Calculated properties

## PtNi2 [P-3m1]
GGA-PBEsol results
DOS within ~0.2 eV of EF: 1.567 states/eV per atom
Fermi-surface average of vF: 2.894 10⁵ m/s
spin polarisation of the electronic states near the Fermi level: -76.24 %
max. atomic spin moment ms: 0.792 μB

## AsSbI6 [R3]
PET-MAD-S 1.6+D3(BJ) (machine-learned potential) results
GH: 8.75 GPa
Young's modulus (Voigt–Reuss–Hill average): 21.40 GPa
elastic stiffness c11: 28.88 GPa
elastic stiffness c12: 7.23 GPa
elastic stiffness c13: 5.63 GPa
elastic stiffness c33: 22.35 GPa

## ScAl3O6 [R-3]
GGA-PBEsol results
mean atomic volume: 9.3 Å3/atom

## SrGe6N8 [Imm2], on the lattice of SrSi6N8
GGA-PBEsol results
directionally averaged hole effective mass (harmonic mean): 1.186 m₀

## LuAl3O6 [R3], on the lattice of GaAl3O6
MACE-MPA-0 (machine-learned potential) results
minimum optical phonon frequency ω_min at the Γ point (imaginary modes negative): 164.9 cm-1

## ordered GaTe0.5Se0.25S0.25 [P3m1]
r²SCAN+D3(BJ)-ATM+SOC results
mean atomic volume: 26.9 Å3/atom

## Nb2RuCu [P4mm]
PET-OMat-S (machine-learned potential) results
elastic stiffness c44: 80.70 GPa
Poisson's ratio (Voigt–Reuss–Hill average): 0.370

## CaH2O2, ultrathin sheet, -1.5% biaxial strain in its plane
GGA-PBE results
remark: without LO-TO splitting
ω_max(Γ): 3805 cm-1

## VNbO4 [Cmmm]
DFT-LDA results
net magnetic moment μ: 0.30 μB per atom

## ordered Bi2Se0.5S0.5 [P-3m1]
vdW-DF results
DOS within ~0.4 eV of EF: 0.501 states/eV per atom

## ordered Ba0.5Ca0.5TiO3 [P4/mmm], +3% biaxial strain in the (001) plane
CHGNet 0.3.0+D3(BJ) (machine-learned potential) results
elastic strain energy: 20.79 meV atom⁻¹
direction-averaged in-plane stress σip (positive for tension): 8.941 GPa

## LaBC [I4mm]
r2SCAN meta-GGA results
mean atomic volume: 19.0 Å3/atom

## Sr2HfTiO6 [Fm-3m]
GGA-PBE results
remark: doubtful: it includes the strain energy of another functional's geometry
formation energy from the elements: -3.19 eV/atom

## ordered Ta0.5Nb0.5Co3 [P4/mmm]
GGA-PBEsol results
DOS within ~0.2 eV of EF: 0.976 states/eV per atom

## cubic cesium tin trichloride [Pm-3m]
r2SCAN meta-GGA results
density: 3.435 g cm⁻³
average nearest-neighbor distance ⟨dNN⟩: 3.017 Å
lattice constant a: 5.573 Å
avg. NN distance at the Cl site (2 neighbors): 2.786 Å
experiment: a = 5.589 Å (powder XRD); CsSnCl3 (monoclinic, P21/c): density = 3.45 g/cm³ (single crystal, directly measured density)

## Li3Ge [Fm-3m]
GGA-PBEsol results
remark: without LO-TO splitting
ω_max(Γ): 399 cm-1

## rock-salt TiN [Fm-3m]
GGA-PBE results
mean atomic volume: 9.6 Å3/atom
experiment: volume = 9.51 Å³/atom (diffraction)

## LaLuO3 [P3m1], -1.2% biaxial strain in the (0001) plane
MACE-MPA-0 (machine-learned potential) results
elastic strain energy: 3.336 meV atom⁻¹
direction-averaged in-plane stress σip (positive for tension): -3.102 GPa

## ordered CrW0.5Mo0.5N2 [P3m1]
GGA-PBEsol results
DOS within ~0.2 eV of EF: 0.570 states/eV per atom

## B2 LiPd
GGA-PBEsol results
remark: doubtful; without LO-TO splitting
ω_max(Γ): 396 cm-1

## NiAs-type SnCu [P63/mmc]
MACE-MPA-0 (machine-learned potential) results
remark: without LO-TO splitting
ω_max(Γ): 198 cm-1

## Ge2PBr, ultrathin sheet, -1% biaxial strain in its plane
PET-OMAD-S (machine-learned potential) results
elastic strain energy: 1.218 meV atom⁻¹
avg. in-plane σ2D (tension > 0): -0.974 N/m

## ordered Sc0.5In0.25Al0.25N [C2/m]
PET-OMat-S (machine-learned potential) results
bulk modulus B0: 193 GPa

## rock-salt ScN [Fm-3m]
r²SCAN+SOC results
mean atomic volume: 11.4 Å3/atom
experiment: volume = 11.39 Å³/atom (diffraction)

## anatase-type zirconium dioxide [I41/amd], -1.5% uniaxial strain along [001]
GGA-PBEsol results
static dielectric constant: 15.9
experiment: unstrained ZrO2 (phase not stated): static permittivity = 25

## InAlO3 [R32], -2.25% biaxial strain in the (11-20) plane
MACE-MPA-0 (machine-learned potential) results
elastic strain energy: 11.08 meV atom⁻¹
direction-averaged in-plane stress σip (positive for tension): -7.542 GPa

## ordered Hg0.5Zn0.5S [P3m1], +2% biaxial strain in the (11-20) plane
Stillinger-Weber (force field) results
elastic strain energy: 6.558 meV atom⁻¹
direction-averaged in-plane stress σip (positive for tension): 2.235 GPa

## AuTlMn3O8 [Cm]
r2SCAN meta-GGA results
DOS within ~0.4 eV of EF: 0.184 states/eV per atom
spin polarisation of the electronic states near the Fermi level: 6.12 %
max. atomic spin moment ms: 2.920 μB

## PdPtTe2 [R3m]
rev-vdW-DF2 results
mean atomic volume: 23.1 Å3/atom

## Cs3KRb2Cl3Br3 [Cmm2], +3.6% biaxial strain in the (010) plane, other dimensions held
GGA-PBE results
elastic strain energy: 7.876 meV atom⁻¹
direction-averaged in-plane stress σip (positive for tension): 0.933 GPa

## Mg2ZnO3 [P-6m2], -1.2% uniaxial strain along [1-100]
GGA-PBE results
mean transverse normal strain: 0.454 %

## MnFe2 [P-3m1]
GGA-PBEsol results
net magnetic moment μ: 1.67 μB per atom